MS-B86bl predicts that B3Rh2 [P6_3/mmc] has a cell volume per atom of 9.7 Å^3/atom.
r2SCAN predicts that BiCl4Li2S2Sb [Amm2] has an electron effective mass of 0.40 m₀.
r2SCAN gives D022 Pt3V [I4/mmm] a total magnetic moment per atom of 0.26 μB/atom. Experimentally, it has a saturation moment per atom of 0.025 μB (4.2 K, high-field magnetization to 150 kOe).
TASK predicts that NiPt2Si3Ti3 [P3m1] has a hole eff. mass (directional harmonic avg.) of 1.095 m₀.
PET-OMAD-S (machine-learned potential) gives Hg2Se3Zn [P-3m1] a cell volume per atom of 21.2 Å^3/atom.
r2SCAN predicts that HfNSc [P-6m2] (at 5 gigapascals) has an electronic density of states near the Fermi level (within about 0.2 eV) of 0.342 states/eV per atom.
rVV10 gives C5H5BrIN [P2_1/m] a heat of formation of -0.16 eV atom⁻¹.
r²SCAN+rVV10 gives Sb2SiTe4 [R3m] (R3m site ordering, fraction of unlike pairs = 30%) a heat of formation of -0.02 eV atom⁻¹.
MACE-MPA-0 (machine-learned potential) predicts that Cu4Ge4Y3 [Immm] has a cell volume per atom of 17.9 Å^3/atom.
HSE06 gives La2O7Zr2 pyrochlore a lattice parameter along the a axis of 10.78 angstrom, a calculated density of 6.064 g/cm³, an average nearest-neighbor distance of 2.163 angstrom, a shortest bond length from Zr to its first coordination sphere of 2.099 angstrom and a longest Zr bond length in the first coordination shell of 2.099 angstrom. Measurements on it find a = 10.795 Å (powder XRD at ambient conditions) and a density of 6.0941 g/cm³ (pyrochlore, ceramic, theoretical density from XRD cell, X-ray lattice parameter).
r2SCAN predicts that NiSc3Zn2 [P-3m1] (at 3 gigapascals) has a cell volume per atom of 17.0 Å^3/atom.
WC gives CoGaRhTi [F-43m] (remark: not the ground state; doubtful: it includes the strain energy of another functional's geometry) a heat of formation of -0.68 eV atom⁻¹.